* AlGaInBSb$_{4}$ (P222): PET-MAD-S 1.6 (machine-learned potential) volume 27.3 Å³ per atom
* Ga$_{2}$SrBa$_{2}$ (P-3m1): HISS+SOC volume 39.0 Å³ per atom
* Al$_{2}$CuSc$_{3}$ (P4/mmm): SevenNet-l3i5 (machine-learned potential) volume 18.8 Å³ per atom
* AuScF$_{6}$ (R-3): HSE06 volume 16.0 Å³ per atom
* In$_{4}$As$_{2}$PSb (I-4), +1% equibiaxial strain in (001): r²SCAN volume 29.6 Å³ per atom
* tetragonal SiS$_{2}$ (I-42d), +1% axial strain in the [100] direction: PET-OMat-S (machine-learned potential) volume 23.4 Å³ per atom [experiment: unstrained SiS2 (I-42d): volume 21.34 Å³/atom (diffraction)]
* S (Cmme), at 8 GPa: rev-vdW-DF2 volume 18.9 Å³ per atom [experiment: S (Fddd) at ambient pressure: volume 25.78 Å³/atom (diffraction)]
* AlB$_{3}$N$_{4}$ (P-43m), -1% axial strain in the [110] direction: r²SCAN volume 6.9 Å³ per atom
* Sr$_{2}$Sb$_{2}$O$_{2}$S$_{3}$ (C2/m): r2SCAN+rVV10 volume 21.6 Å³ per atom
* SiGeS$_{2}$ (Cm): LDA volume 21.7 Å³ per atom
* Zr4CN3 (Pmmm): LDA volume 11.7 Å³ per atom
* TlZnCsF$_{4}$ (I4mm), +3% axial strain in the [001] direction: optB88-vdW volume 18.6 Å³ per atom
* AgCd (I4$_{1}$/amd): r²SCAN volume 18.7 Å³ per atom [experiment: AgCd (Pm-3m): volume 18.46 Å³/atom (diffraction)]
* GaAl$_{3}$Rh$_{6}$Fe$_{2}$ (I4mm): PBEsol volume 13.1 Å³ per atom
* BiAu$_{3}$S$_{4}$ (I-42m): r2SCAN+SOC volume 24.2 Å³ per atom
* MgTeO$_{4}$ (I-4): revTPSS volume 22.4 Å³ per atom